According to PBE, Hf3Ti2CN4 (space group R3m) has a theoretical band-gap energy of 0.00 eV.
According to AM05, cubic perovskite BaPbO<sub>3</sub> (remark: doubtful) has a density of states within about 0.2 eV of the Fermi energy of 0.123 states/eV per atom.
At the AM05 level, a sheet of BiScSeTe2 (+1.2% uniaxial strain along a shortest lattice vector) shows an ionization energy of 5.40 eV.
According to r2SCAN, MnFe<sub>2</sub>Ni<sub>3</sub> (space group C2/m, no. 12) (biaxial ε<sub>∥</sub> = -1.5%, (100) plane) has a total magnetic moment per atom of 1.82 μ_B/atom.
At the LDA level, WS2 (space group P63/mmc) (on the lattice of WSe2) shows an elastic stiffness c33 of 7.57 GPa, an elastic stiffness c44 of 10.66 GPa and a Poisson's ratio (Voigt–Reuss–Hill average) of 0.133.
At the PBE0@PBE level, GeHfO<sub>3</sub> (space group Pm-3m, no. 221) (external pressure of 3 GPa) shows a theoretical band-gap energy of 3.61 eV.
At the r2SCAN level, CaPbZr2O6 (space group P4/mmm) (remark: without LO-TO splitting) shows a highest-frequency Γ mode without LO–TO splitting of 792 cm^-1.
At the PBE level, WMoSi<sub>4</sub> (space group P4/mmm, no. 123) ([110] axis strained uniaxially by +2%) shows a theoretical band-gap energy of 0.00 eV.
According to GFN1-xTB (tight binding), Mo<sub>2</sub>SeS<sub>3</sub> (space group P3m1, no. 156) (biaxial ε<sub>∥</sub> = +1.6%, (0001) plane) (remark: doubtful: it relaxed to a cell whose proportions differ from the given one's by over 8%) has a cell volume per atom of 19.0 Å³/atom.
At the MACE-MPA-0 (machine-learned potential) level, CSi<sub>5</sub>N<sub>8</sub> (space group R-3m, no. 166) shows a lowest ω<sub>opt</sub>(Γ) (< 0 if imaginary) of -700.6 cm^-1.
At the LDA level, C15 KBi<sub>2</sub> shows a cell volume per atom of 34.4 Å³/atom.
According to HSE06@PBE, AlB<sub>3</sub>N<sub>4</sub> (space group Imm2, no. 44) has a theoretical band-gap energy of 3.92 eV.
At the r2SCAN level, CdPbS<sub>2</sub> (space group P4/mmm, no. 123) (external pressure of 4 GPa) shows a density of states within about 0.2 eV of the Fermi energy of 0.103 states/eV per atom.
According to PBE, CoNiPI (space group P3m1, no. 156) (keeping the CoNiPBr lattice) has a total magnetic moment per atom of 0.41 μ_B/atom.
At the r2SCAN level, Al2PSb (space group P-4m2) (remark: doubtful: it includes the strain energy of another functional's geometry) shows a formation energy from the elements of -0.42 eV/atom.
At the MACE-MPA-0 (machine-learned potential) level, C15 MgZn<sub>2</sub> (relaxed from the R32 structure) shows a cell volume per atom of 16.6 Å³/atom. In the lab, MgZn2 (P63/mmc) shows a volume of 16.23 Å³/atom (diffraction).
At the PBE level, a sheet of InTe (on the lattice of InSe) shows a lowest ω<sub>opt</sub>(Γ) (< 0 if imaginary) of 29.60 cm^-1.
According to SevenNet-0 (machine-learned potential), CsH (space group Pm-3m, no. 221) has a cell volume per atom of 28.5 Å³/atom. Experimentally, CsH (Fm-3m) has a volume of 32.40 Å³/atom (diffraction).
At the PBE level, TaNbC (space group Pm, no. 6) shows a cell volume per atom of 14.1 Å³/atom.
According to Stillinger-Weber (force field), Cd<sub>3</sub>HgSTe<sub>3</sub> (space group Pm, no. 6) has a cell volume per atom of 31.5 Å³/atom.
At the HSE06@PBE level, WMoO<sub>6</sub> (space group P4/nmm, no. 129) shows a theoretical band-gap energy of 1.79 eV.
According to LDA, TiRuO<sub>4</sub> (space group P2<sub>1</sub>/c, no. 14) (biaxial ε<sub>∥</sub> = +3%, (010) plane) has a total magnetic moment per atom of 0.00 μ_B/atom.
According to PBE, SrAl<sub>2</sub>HfO<sub>6</sub> (space group Imm2, no. 44) (biaxial ε<sub>∥</sub> = +0.8%, (001) plane) has a hole effective mass (harmonic mean over directions) of 1.211 m₀, a strain energy per atom of 1.069 meV per atom and an average in-plane stress (σ<sub>xx</sub> + σ<sub>yy</sub>)/2 (tensile > 0) of 2.293 GPa.
At the LDA level, GeF<sub>2</sub> (space group Fm-3m, no. 225) shows a theoretical band-gap energy of 3.68 eV.
At the PBE level, SrBiCuO3 (space group Cmcm) shows a cell volume per atom of 15.5 Å³/atom.
According to PBE, ScInN<sub>2</sub> (space group P3m1, no. 156) has a formation energy from the elements of -0.98 eV/atom.
According to LDA, Ni<sub>6</sub>TlAlN<sub>2</sub> (space group P4/mmm, no. 123) has a theoretical band-gap energy of 0.00 eV.
According to rVV10, hexagonal GeSb<sub>4</sub>Te<sub>7</sub> (space group P-3m1, no. 164) (biaxial ε<sub>∥</sub> = +2%, (0001) plane) has a strain energy per atom of 5.266 meV per atom and an average in-plane stress (σ<sub>xx</sub> + σ<sub>yy</sub>)/2 (tensile > 0) of 1.253 GPa.
At the rev-vdW-DF2 level, Sn<sub>3</sub>GeO<sub>4</sub> (space group Cm, no. 8) shows an a-axis lattice constant of 5.023 Å, a unit cell dimension b of 4.623 Å, a cell parameter along the c axis of 11.83 Å, a density ρ of 5.958 g/cc, a mean NN distance of 2.082 Å and an angle between the a and c axes of the conventional cell of 91.31 degrees.
At the HSE06@PBE level, Ga<sub>2</sub>AlP<sub>3</sub> (space group I-4m2, no. 119) (+1.5% biaxial strain in (001), no Poisson relaxation) shows a theoretical smallest valence-to-conduction band gap at the same k-point of 2.397 eV.
At the r2SCAN level, Ru<sub>2</sub>CoNiAl<sub>4</sub> (space group Cmmm, no. 65) (biaxial ε<sub>∥</sub> = -2%, (001) plane) shows an a-axis lattice constant of 5.779 Å, a unit cell dimension b of 11.25 Å, a cell parameter along the c axis of 2.998 Å, a density ρ of 7.286 g/cc, a mean NN distance of 2.499 Å and a d<sub>min</sub>(Al–first shell) of 2.487 Å.
According to PBE, RbNbF3 (space group Pm-3m) (remark: doubtful: a missing or small moment may come from starting with too little spin, or none) has a theoretical band-gap energy of 0.00 eV.